Calculated properties

- rhodium ditelluride (RhTe2) (space group Pa-3), (210) facet: r2SCAN work function 4.76 eV
- Li2Mg6Cu (space group P-3m1): r2SCAN formation energy -0.04 eV per atom
- Nb4MoSe10 (space group R3m): r2SCAN formation energy -0.94 eV per atom
- Fe2Rh5Ge (space group Pbam): r2SCAN bulk modulus 226 GPa
- Pd3S2 (space group R32): r2SCAN magnetic moment 0.00 μB per atom
- Tl4V2O7 (space group P-3m1): HSE06 calculated band gap 3.25 eV
- V4Ge2C (space group Pbam): r2SCAN bulk modulus 187 GPa
- CaAuSb (space group F-43m): r2SCAN formation energy -0.92 eV per atom
- Pb11MgSn4Te16 (space group Cm): HSEsol volume 32.4 Å³ per atom
- inverse spinel magnesium indium sulfide (space group Imma): r2SCAN calculated least direct gap 1.52 eV
- U8AlSb8Te7 (space group I4mm): r²SCAN+rVV10 (remark: the magnetic order is undecided) magnetic moment 1.01 μB per atom
- Y5Sb3 (space group P6_3/mcm), pH: 7: a Pourbaix diagram (r²SCAN, with tabulated energies of ions and oxides) driving force to decompose in water at pH 7 and 1.23 V 6.96 eV per atom, share of its atoms other than O and H that dissolve or leave as gas at pH 7 and 1.23 V 25 %, volume of the solids with oxygen that it turns into at pH 7 and 1.23 V, over its own 1.0
- K2(N3)Br(11-20) (space group R-3m): r2SCAN surface energy 0.18 J/m²
- Cd2SiS4 (space group I-4), (110) surface: r2SCAN ionization energy 6.69 eV
- Hf4N3 (space group R-3m): r2SCAN (remark: the magnetic order is undecided) magnetic moment 0.09 μB per atom
- LiLa3Ge3(20-1) (space group C2/m): r2SCAN adsorption energy of whole CH4 in r2SCAN -0.18 eV
- NiRh2InB (space group P4/mmm): r2SCAN formation energy -0.40 eV per atom
- HgP2 (space group P6_3/mmc): optB86b-vdW density 6.41 g/cm³, energy above competing phases 23 meV/atom
- CsCl-type ScPd, without spin polarization: r2SCAN formation energy -0.91 eV per atom; vs experimental value: ScPd (Pm-3m): formation enthalpy -179 kJ/mol
- Al4CO4 (space group Cmc21), (100) surface: HSE06, as a correction to r²SCAN+rVV10 ionisation energy by HSE06 7.25 eV, electron affinity by HSE06 2.06 eV
- Cd2TiO4 (space group Fd-3m): r2SCAN shear modulus 49 GPa, Young's modulus 133 GPa
- double perovskite Ba2YSbO6 (space group Fm-3m), interstitial H: derived from HSE06, and from the study of a defect (r²SCAN, against HSE06's band edges) formation energy of H⁺ at hydrogen's donor level 2.65 eV
- Pt2ZnAl (space group I4/mmm), without spin polarization: r2SCAN density 14.11 g/cm³, cohesive energy 4.94 eV/atom, states at Fermi level 0.204 per eV per atom
- In3CrO6 (space group Ia-3): r2SCAN calculated band gap 1.76 eV